According to PBE+D3, delafossite silver aluminate (space group R-3m) has a calculated smallest direct gap of 2.851 eV.
According to rigid-ion Morse (force field), titanium orthosilicate (space group F-43m) (remark: without LO-TO splitting) has a highest phonon wavenumber at q = 0 (without LO–TO splitting) of 1058 1/cm.
At the DFT (PBEsol) level, PbSiC2 (space group P3m1) (ordered P3m1 structure with 12% unlike-atom pairs) (remark: doubtful: it includes the strain energy of another functional's geometry) shows an energy per atom referenced to the P63mc atomic arrangement of 39.53 meV per atom.
According to PBE+U, K2Ti2MnO7 (space group P2_12_12) has a maximum spin magnetic moment on a single atom of 3.010 Bohr magnetons.
At the DFT (LDA) level, Pb2SnCd2Se5 (space group R3m) (remark: doubtful: the gap is so narrow that the bands may be crossed or inverted) shows a calculated band gap of 0.11 eV.
According to hybrid DFT (HSE06), wurtzite AlAs (space group P63mc) has a calculated smallest direct gap of 2.531 eV. When AlAs (F-43m) is measured, the smallest direct gap is 3.02 eV (300 K).
At the DFT (PBE) level, B2 NiAl (space group Pm-3m) (-0.8% biaxial strain in the (111) plane) shows a N(E) within ~0.2 eV of EF of 0.411 states/eV per atom, an average electron speed at the Fermi level of 7.332 10⁵ m/s, a ΔE vs. the undeformed cell of 1.736 meV per atom and a direction-averaged in-plane stress σip (positive for tension) of -2.918 GPa.
According to DFT (PBEsol), ilmenite-type lithium niobate (at 4 GPa) has a mean atomic volume of 10.6 Å^3/atom. In the lab, LiNbO3 (R-3) at ambient pressure shows a volume of 11.26 Å³/atom (diffraction).
According to PET-OMAD-S (machine-learned potential), ordered Al0.25Ga0.75As (space group Cc) has a mean atomic volume of 22.8 Å^3/atom.
At the DFT (PBE) level, a two-dimensional structure of ordered SnSe1.5Te0.5 shows a mean NN distance of 2.784 angstrom, a geometric thickness (center to center of the outermost atoms) of 3.433 angstrom, an a of 3.931 angstrom, a unit-cell edge length b of 6.824 angstrom and a ⟨d⟩ from the Sn site to its 6 NNs of 2.805 angstrom.
According to LDA+U, ordered Hf0.75Ti0.25O2 (space group C222) ((001) plane strained biaxially by +2%) has a calculated band gap of 3.18 eV.
At the DFT (PBEsol) level, Al2GeSiO7 (space group Cm) shows a lowest zone-centre optic mode frequency (negative when imaginary) of -46.08 1/cm, a one-third of the trace of the high-frequency dielectric tensor of 3.239 and a direction-averaged n(0) of 1.800.
According to DFT (r2SCAN), LiZn2O3 (space group C2/c) (ε_[010] = -2.4%, uniaxial) has an a of 5.260 angstrom, a unit-cell edge length b of 8.627 angstrom, a c-axis length of 9.734 angstrom, a crystal density of 5.629 g/cc, a mean NN distance of 2.016 angstrom and a shortest Li nearest-neighbour distance of 2.083 angstrom.
According to HSE06@PBE, ordered LiTa0.5Nb0.5O3 (space group R-3) (uniaxial strain ∥ [0001]: +4.5%, transverse dimensions constant) has a calculated band gap of 4.49 eV.
At the Stillinger-Weber (force field) level, ordered Hg0.5Zn0.5Se (space group P3m1) (ε_[1-100] = -2.4%, uniaxial) shows a mean atomic volume of 25.1 Å^3/atom.
According to DFT (LDA), BaMnAsCl (space group Cm) has a maximum spin magnetic moment on a single atom of 3.861 Bohr magnetons.
At the r²SCAN+rVV10 level, InAlO3 (space group P6_3/mmc) shows a hole eff. mass (directional harmonic avg.) of 1.457 m₀.
According to r²SCAN+rVV10, anatase TiO2 (space group I41/amd) (-2% biaxial strain in the (110) plane) (remark: doubtful) has a hole eff. mass (directional harmonic avg.) of 1.408 m₀. Experiment gives unstrained TiO2 (anatase, I41/amd) a hole mass of 0.8 m_e (298 K).
According to DFT (PBEsol), Rb2CrTlF6 (space group Fm-3m) has a calculated band gap of 2.12 eV.
According to CHGNet 0.3.0 (machine-learned potential), copper pyroarsenate (space group C2/m) has a mean atomic volume of 13.3 Å^3/atom. When Cu2As2O7 (C2/c) is measured, the volume is 12.40 Å³/atom (293 K, diffraction).
According to DFT (LDA), aluminum nitride (remark: without LO-TO splitting) has a highest phonon wavenumber at q = 0 (without LO–TO splitting) of 730 1/cm. Experimentally, AlN (F-43m) has a highest zone-centre phonon of 646 cm⁻¹ (film, infrared spectroscopic ellipsometry).
According to MACE-MPA-0 (machine-learned potential), ordered Ge0.25Si0.75 (space group Cm) (ε_[001] = -2%, uniaxial) has a mean atomic volume of 22.2 Å^3/atom.
At the MACE-MPA-0 (machine-learned potential) level, ordered ZnS0.25Se0.5Te0.25 (space group Pmm2) shows a lowest zone-centre optic mode frequency (negative when imaginary) of 45.15 1/cm.
At the DFT (PBE) level, FeNi3B2 (space group Fmm2) (biaxially strained by +1.5% in the (100) plane, cell otherwise fixed) shows a total magnetic moment per atom of 0.38 Bohr magnetons per atom.
At the GFN1-xTB (tight binding) level, WTiS2Se2 (space group P3m1) (remark: doubtful: it relaxed to a cell whose proportions differ from the given one's by over 8%) shows a N(E) within ~0.2 eV of EF of 0.699 states/eV per atom, a Hill-averaged shear modulus GH of 20.49 GPa, an aggregate Young's modulus Y (VRH) of 54.77 GPa, a C11 of 147.3 GPa, a C12 of 38.05 GPa and a C13 of 17.09 GPa.
At the DFT (LDA) level, ordered InSe0.5S0.5 (space group Pm) shows a calculated smallest direct gap of 0.262 eV.
At the DFT (PBE) level, NaAgTe (space group P4/nmm) shows a lowest zone-centre optic mode frequency (negative when imaginary) of 30.84 1/cm.
According to DFT (PBEsol), HfZrSiO6 (space group P3m1) has a mean atomic volume of 9.8 Å^3/atom.
At the DFT (PBE) level, Zr2CSi (space group Pmmn) shows a N(E) within ~0.2 eV of EF of 0.286 states/eV per atom.
At the DFT (PBEsol) level, SC16 gallium arsenide (at 2 GPa) shows a mean atomic volume of 20.2 Å^3/atom. Experimentally, GaAs (F-43m) at ambient pressure has a volume of 22.59 Å³/atom (diffraction).
According to hybrid DFT (HSE06), TiVO4 (space group Pmc2_1) has a maximum spin magnetic moment on a single atom of 0.772 Bohr magnetons.
According to DFT (PBEsol), MnHgSSe (space group P3m1) (remark: doubtful) has a N(E) within ~0.2 eV of EF of 0.075 states/eV per atom and a spin polarization around the Fermi energy of 23.40 %.